Calculated properties

In experiments on La2CuO4 (Cmce), a = 3.8 Å (on the paper's own axes). In experiments on unstrained La2CuO4 (Cmce), the density is 7.03 g/cm³ (single crystal, annealed in N2). According to r²SCAN, LTO La2CuO4 (biaxially strained by +1.5% in the (001) plane) has a cell parameter a of 5.391 angstrom, a b of 13.32 angstrom, a unit-cell parameter c of 5.373 angstrom, a calculated density of 6.978 g/cm^3, an average nearest-neighbor distance of 2.159 angstrom and a shortest bond length from La to its first coordination sphere of 2.348 angstrom.
At the PET-OMAD-S (machine-learned potential) level, ordered MgS0.25Se0.75 (Amm2) (biaxially strained by +1.2% in the (001) plane) shows a volume of 25.3 Å³ per atom.
At the HSE level, MgSc2GeO6 (P-6m2) shows a cell parameter a of 3.384 angstrom, a unit-cell parameter c of 11.23 angstrom, a calculated density of 4.218 g/cm^3 and an average nearest-neighbor distance of 1.924 angstrom.
Measurements on Sb (R-3m) at ambient pressure find a volume of 29.96 Å³/atom (4 K, diffraction). According to GGA-PBEsol, Sb (Im-3m) (at 1 GPa) has a volume of 25.6 Å³ per atom.
At the r²SCAN level, Ni6GaAl5 (Cmmm) shows an E_form of -0.63 eV/atom.
According to SG4, ScCuTe2 (R-3m) has a volume of 23.0 Å³ per atom.
According to r2SCANh, Ag3P11 (Cm) (biaxially strained by +1% in the (100) plane) has a calculated min. direct gap of 1.925 eV and a median photon energy hν for optical transitions of 4.822 eV.
At the r²SCAN level, Sn2Pb2SSe3 (P3m1) (at 4.5 GPa) shows a (V − V_0)/V_0 of -10.20 %.
At the r²SCAN level, PdPt3In4 (Im-3m) (under uniaxial strain of +1.5% in the [110] direction) shows a volume of 17.7 Å³ per atom.
According to r²SCAN, Mg3Cd4Se7 (R3m) has a hole eff. mass (directional harmonic avg.) of 0.411 mₑ, a shear modulus (VRH average) of 16.13 GPa, an isotropic Young's modulus in the Voigt–Reuss–Hill (VRH) scheme of 43.74 GPa, a stiffness matrix element C11 of 76.98 GPa and a stiffness matrix element C12 of 39.52 GPa.
At the MACE-MPA-0+D3(BJ) (machine-learned potential) level, LuCr2AlO6 (R3) shows a volume of 10.5 Å³ per atom.
At the HSE06+D3 level, C7H8Cl2O4 (C2) (at 8 GPa) shows a maximum distance from Cl to its first-shell neighbors of 1.726 angstrom and a (V − V_0)/V_0 of -24.61 %.
According to vdW-DF2, Al3B5N5Sb3 (P3m1) has an average DOS within approximately ±0.4 eV of the Fermi level of 0.347 states/eV per atom.
According to HSE06+D3, CaAu2GeS2Se2 (C2) has a cell parameter a of 10.79 angstrom, a b of 7.084 angstrom, a unit-cell parameter c of 6.443 angstrom, a calculated density of 6.027 g/cm^3, an average nearest-neighbor distance of 2.374 angstrom and a β angle of the conventional unit cell of 125.4 deg.
According to GGA-PBEsol, Cd2Zr3O8 (C2/m) (biaxially strained by +1.5% in the (010) plane) has a calculated band-gap energy of 3.07 eV.
According to GGA-PBEsol, TiCo2PdSi5 (P3m1) has a volume of 14.0 Å³ per atom.
At the HSE level, Cr2VNb2N5 (P1) (remark: doubtful) shows a net spin moment of 0.41 μB per atom.
According to PET-OMat-S+D3(BJ) (machine-learned potential), Sn2PtS6 (P-3m1) has a volume of 20.7 Å³ per atom.
According to GGA-PBEsol, Mg3Cd3SSe5 (P3m1) has an E_form of -0.91 eV/atom.
At the vdW-DF2 level, SnS2 (R-3m) (at 2 GPa) shows a volume of 24.5 Å³ per atom.
According to r²SCAN, Y2Mn3CoGe4 (P-4m2) has a net spin moment of 1.22 μB per atom.
At the MACE-MPA-0 (machine-learned potential) level, Ti6FeGa2 (P-62m) shows a stiffness matrix element C44 of 63.66 GPa, a polycrystalline Poisson's ratio ν (Hill average) of 0.309, an aggregate compressional wave velocity V_P of 5.580 km s⁻¹, a transverse elastic wave velocity in the polycrystal of 2.936 km s⁻¹ and a θ_D^el of 389.1 K.
At the GFN1-xTB (tight binding) level, AgCu7 (P-6m2) shows a volume of 16.0 Å³ per atom.
When GdTiO3 (phase not stated) is measured, the saturation moment per atom is 1.2 μB (4.2 K, saturation at 6.0 T, magnetization). At the r²SCAN level, GdTiO3 (P63/mmc) shows a net spin moment of 1.44 μB per atom.
At the rVV10 level, CH2ClI (Pna21) ((001) plane strained biaxially by +1%, remaining dimensions unchanged) shows a CBM effective mass of 1.24 mₑ.
According to r2SCAN+D3(BJ), CS14 (R-3m) (at 4.5 GPa) has a (V − V_0)/V_0 of -18.57 %.
Experiment gives unstrained C13H6Cl2N3O2 (P21/c) a volume of 12.42 Å³/atom (293 K, diffraction). According to HSE06+D3, C13H6Cl2N3O2 (P21/c) (-3% biaxial strain in the (001) plane) has a volume of 11.7 Å³ per atom.
According to AM05, KHCl2 (R-3m) has a calculated min. direct gap of 5.590 eV.
According to PBEsol+SOC, Ca2AgPt3 (R-3m) has an average DOS within approximately ±0.2 eV of the Fermi level of 0.592 states/eV per atom.
At the GGA-PBEsol level, Sr3NiN2O (P4/mmm) (biaxially strained by -0.75% in the (001) plane) (remark: doubtful: the gap is so narrow that the bands may be inverted) shows a hole eff. mass (directional harmonic avg.) of 0.815 mₑ.
At the GGA-PBEsol level, HfSi (Cmmm) shows an average DOS within approximately ±0.2 eV of the Fermi level of 0.426 states/eV per atom and a Fermi-surface average of v_F of 5.202 10⁵ m/s.
According to HSE, ordered Hf0.5Zr0.5W2 (F-43m) has a volume of 18.3 Å³ per atom.